First-principles data

When CdZnTe2 (P3m1) is calculated with WC, the calculated VBM–CBM gap is 0.59 eV.
When GeBiSb3Se7 (P3m1) is calculated with DFT-LDA, the bulk modulus is 51 GPa.
We ran mBJ on Pb3Zr2O7 (I4/mmm) (pressurized to 6 GPa) and found that its CBM effective mass is 0.49 m_0.
When rock-salt ScN (Fm-3m) (biaxially strained by -0.75% in the (001) plane) is calculated with SCAN, the strain energy is 2.923 meV atom⁻¹ and the ⟨σ∥⟩ (tension positive) is -4.556 GPa.
We ran r2SCAN meta-GGA on LaNbO4 (Pmc21) and found that its CBM effective mass is 1.88 m_0.
When VTiCN (P4/mmm) is calculated with GFN1-xTB (tight binding) (remark: without LO-TO splitting), the highest phonon wavenumber at q = 0 (without LO–TO splitting) is 588 cm^-1.
We ran vdW-DF-cx on MgZn5O6 (Cm) (+2.4% (001) biaxial strain, out-of-plane dimension fixed) and found that its hole eff. mass (directional harmonic avg.) is 0.578 m_0, its strain energy is 12.61 meV atom⁻¹ and its ⟨σ∥⟩ (tension positive) is 6.648 GPa.
We ran DFT (PBE) on GeTeO4 (Cmmm) (pressurized to 5 GPa) and found that its CBM effective mass is 0.88 m_0.
We ran DFT (PBE) on Ga2PAs (Pm) (+2.4% biaxial strain in the (010) plane, other dimensions held) (remark: doubtful: the gap is so narrow that the bands may be inverted) and found that its hole eff. mass (directional harmonic avg.) is 0.056 m_0.
When AuGaI4 (C2/m) (pressurized to 3 GPa) is calculated with HSE06+D3(BJ), the calculated VBM–CBM gap is 0.83 eV.
When TiTa6 (R-3) (+2.25% (0001) biaxial strain, out-of-plane dimension fixed) is calculated with PET-OMat-S (machine-learned potential), the strain energy is 20.32 meV atom⁻¹ and the ⟨σ∥⟩ (tension positive) is 7.642 GPa.
When BiMnO3 (R3) is calculated with r2SCAN meta-GGA (remark: not the ground state), the ΔEf is -1.65 eV atom⁻¹.
We ran r2SCAN meta-GGA on Sn4Ge2Se3Te3 (P2/m) and found that its average volume per atom is 28.0 Å^3/atom.
We ran DFT-LDA on LiLaTi2O6 (I-42m) (pressurized to 3 GPa) and found that its calculated VBM–CBM gap is 2.10 eV.
We ran DFT-LDA on CoCu3Al3 (R3m) (-1.2% biaxial strain in the (0001) plane) and found that its N(E) within ~0.2 eV of EF is 0.524 states/eV per atom, its spin polarization near EF is -3.76 % and its largest local magnetic moment (spin contribution) is 0.363 μ_B.
We ran DFT-LDA on Zn5HgSe6 (P3m1) (remark: doubtful: the gap is so narrow that the bands may be inverted) and found that its CBM effective mass is 0.05 m_0.
When defect chalcopyrite ZnGa2S4 (I-4) (+0.5% uniaxial strain along [100]) is calculated with PET-OMAD-S (machine-learned potential), the strain energy is 0.079 meV atom⁻¹ and the uniaxial stress (tension positive) is 0.246 GPa.
We ran HSEsol on Pb3Zr2TiO9 (Pm) (biaxially strained by -1% in the (001) plane) and found that its calculated VBM–CBM gap is 3.82 eV.
We ran rev-vdW-DF2 on PbSnH8 (Amm2) and found that its average volume per atom is 12.0 Å^3/atom.
When SnO2 (I4/mmm) is calculated with LAK, the calculated minimum direct energy gap is 2.619 eV. Experiment gives SnO2 (P42/mnm) a band gap of 3.7 eV (n-type).
When α-cristobalite SiO2 (P41212) (pressurized to 3 GPa) is calculated with PBE+D3(BJ)-ATM, the frequency of the lowest Γ-point optical mode (negative values denote imaginary frequencies) is 80.75 cm^-1.
We ran GW (G₀W₀@PBE) on zinc-blende SiGe (biaxially strained by -0.8% in the (110) plane) and found that its calculated VBM–CBM gap is 0.91 eV. In the lab, Si0.5Ge0.5 (alloy, amorphous) shows an optical gap of 1.43 eV (film, hydrogenated a-Si,Ge:H, about 50 at.% Ge, magnetron sputtered, Tauc plot).
When a sheet of CdTiCl6 (+1.6% biaxial strain in its plane) is calculated with PET-OMat-S (machine-learned potential) (remark: without LO-TO splitting), the highest phonon wavenumber at q = 0 (without LO–TO splitting) is 343 cm^-1.
We ran DFT (PBEsol) on IrCoCu4Al6 (P2/m) (pressurized to 4 GPa) and found that its average volume per atom is 13.2 Å^3/atom.
We ran rev-vdW-DF2 on ZnCl2 (C2/m) and found that its D_calc is 3.552 g/cc, its average nearest-neighbor distance ⟨dNN⟩ is 2.473 Å, its a is 6.169 Å, its lattice parameter b is 3.562 Å, its unit-cell edge length c is 6.157 Å and its β (conventional cell) is 109.7 °. Experimentally, ZnCl2 (phase not stated) has a density of 2.91 g/cm³ (specific gravity).
We ran MACE-MPA-0 (machine-learned potential) on Hf4C3N (Pm-3m) and found that its ΔEf is -1.29 eV atom⁻¹.
When Cs2RbInF6 (Fm-3m) (-1.5% uniaxial strain along [111]) is calculated with DFT (PBEsol), the average volume per atom is 20.9 Å^3/atom.
We ran DFT (PBEsol) on TiWC2 (P4/mmm) and found that its average volume per atom is 10.0 Å^3/atom.
When ZnTa2O6 (C2/m) (at 15 GPa) is calculated with DFT (PBEsol), the average volume per atom is 11.0 Å^3/atom. When ZnTa2O6 (Pbcn) at ambient pressure is measured, the volume is 11.32 Å³/atom (diffraction).
We ran rVV10 on GeCr2SiSe6 (R3) and found that its ΔEf is -0.39 eV atom⁻¹.
We ran vdW-DF-cx on full-Heusler Co2FeAl (+1.5% axial strain along [001] at fixed cross-section) and found that its mean magnitude of the group velocity on the Fermi surface is 5.976 10⁵ m/s and its largest local magnetic moment (spin contribution) is 2.793 μ_B. As measured, CoFe0.5Al0.5 (Pm-3m) has an ordered moment of 2.68 μB (film, 10 nm, for Fe, 300 K, XMCD sum rules).
We ran PET-OMat-S (machine-learned potential) on ScAlN2 (Pna21) and found that its average volume per atom is 12.4 Å^3/atom.